In experiments on LaTaO4 (Cmc21), the volume is 13.63 Å³/atom (diffraction). According to DFT (r2SCAN), LaTaO4 (lanthanum tantalate) [I-4m2] has a volume of 16.2 Å³/atom. According to PET-OMat-S (machine-learned potential), Fe3Co [Immm] has a volume of 11.5 Å³/atom. According to MACE-MPA-0 (machine-learned potential), ordered Hf0.5Zr0.5O2 [Pc] has a volume of 11.5 Å³/atom. At the GFN1-xTB (tight binding) level, Si7Ge [P-43m] shows a volume of 22.3 Å³/atom. According to SevenNet-l3i5 (machine-learned potential), Mn3Fe2RuAs3 [Amm2] has a volume of 13.6 Å³/atom. According to PET-MAD-S 1.6+D3(BJ) (machine-learned potential), ordered W0.5Mo0.5SSe [Cm] has a volume of 19.3 Å³/atom. At the PET-OMat-S+D3(BJ) (machine-learned potential) level, Sc3AlN4 [P21/m] shows a volume of 10.5 Å³/atom. At the PET-OMAD-S (machine-learned potential) level, NaAg2SbS4 [I-42m] shows a volume of 24.5 Å³/atom. At the DFT (PBEsol) level, CdMg2ZnO4 [Amm2] shows a volume of 13.5 Å³/atom. At the optB86b-vdW level, RuRhAl2 [P4/mmm] shows a volume of 13.3 Å³/atom. At the DFT (PBEsol) level, Sc3In2GaN6 [P2/m] shows a volume of 11.4 Å³/atom. At the SevenNet-l3i5 (machine-learned potential) level, PtPdSi [I-4m2] (remark: doubtful) shows a volume of 15.7 Å³/atom.